Calculated properties

Calculations on CdI2-type SiS2 (space group P-3m1) with r²SCAN+D4 yield an atomic volume of 18.3 Å³ per atom. Experimentally, SiS2 (I-42d) has a volume of 21.34 Å³/atom (diffraction).

Calculations on CuNiPt (space group Imma) (at 4.5 GPa) with MACE-MPA-0 (machine-learned potential) yield an atomic volume of 12.5 Å³ per atom.

With PET-OMat-S (machine-learned potential), we obtain for C5Nb2Si2Zr (space group P3m1) (P3m1 order with 30% unlike pairs) an atomic volume of 13.3 Å³ per atom.

With mBEEF, we obtain for BaF6Mn2 (space group P-31m) (spins parallel) an atomic volume of 16.8 Å³ per atom.

Calculations on stannite Cu2GeHgS4 with HSE12+SOC yield an atomic volume of 20.1 Å³ per atom. In experiments on it, the volume is 19.84 Å³/atom (diffraction).

Calculations on GeInP (space group P3m1) (-1.5% biaxial strain in the (0001) plane) with HSE06 yield an atomic volume of 24.2 Å³ per atom.

With PBEsol, we obtain for In4AlP3Sb2 (space group Imm2) an atomic volume of 27.7 Å³ per atom.

Calculations on TiMoCo6 (space group P-6m2) (at 8 GPa) with r2SCAN yield an atomic volume of 10.8 Å³ per atom.

Calculations on Al4Co5NiTi2 (space group I4/mmm) (+0.5% uniaxial strain along [001]) with PBEsol yield an atomic volume of 11.9 Å³ per atom.

With HSE06, we obtain for CO2 (space group P6222) an atomic volume of 7.9 Å³ per atom. In the lab, CO2 (Pa-3) shows a volume of 14.82 Å³/atom (150 K, diffraction).

Calculations on TaNb2WC4 (space group R3m) with PBEsol yield an atomic volume of 10.8 Å³ per atom.

With MACE-MPA-0 (machine-learned potential), we obtain for FeRuGa (space group Cm) (remark: not the ground state) an atomic volume of 13.5 Å³ per atom.

With r²SCAN+rVV10, we obtain for C7H9N (space group Fdd2) (at 0.5 GPa) an atomic volume of 8.5 Å³ per atom. Experiment gives C7H9N (Fdd2) at ambient pressure a volume of 9.48 Å³/atom (120 K, diffraction).

Calculations on LuScH2Br4 (space group P-6) with HSE06+D3 yield an atomic volume of 20.8 Å³ per atom.

With rigid-ion Morse (force field), we obtain for hexagonal Gd2O3 an atomic volume of 14.9 Å³ per atom. Experiment gives Gd2O3 (Ia-3) a volume of 15.70 Å³/atom (diffraction).

With PBEsol, we obtain for A15 AuNb3 (+1.5% uniaxial strain along [001]) an atomic volume of 17.4 Å³ per atom. Measurements on unstrained AuNb3 (Pm-3n) find a volume of 17.56 Å³/atom (diffraction).

With MS1, we obtain for HfLaO6Sb (space group P312) (-0.5% biaxial strain in the (11-20) plane) an atomic volume of 14.4 Å³ per atom.

With HSE06, we obtain for F5K2NaOZr (space group I4mm) an atomic volume of 16.2 Å³ per atom.

With r2SCAN, we obtain for CGe6Si5 (space group Pm) an atomic volume of 19.6 Å³ per atom.

With rVV10, we obtain for C4Te6 (space group P21/c) an atomic volume of 27.7 Å³ per atom.

Calculations on ordered Si1.5Ge0.5C (space group Cm) (+1.5% biaxial strain in the (001) plane) with SevenNet-l3i5 (machine-learned potential) yield an atomic volume of 13.8 Å³ per atom.

With PBEsol, we obtain for TaNb3AsP3 (space group Cm) (at 20 GPa) an atomic volume of 14.6 Å³ per atom.

Calculations on B3AlP4 (space group Amm2) with PBEsol+D3 yield an atomic volume of 13.6 Å³ per atom.

With SCAN0, we obtain for delafossite AgGaO2 (space group R-3m) an atomic volume of 11.8 Å³ per atom. As measured, AgGaO2 (Pna21) has a volume of 13.59 Å³/atom (293 K, diffraction).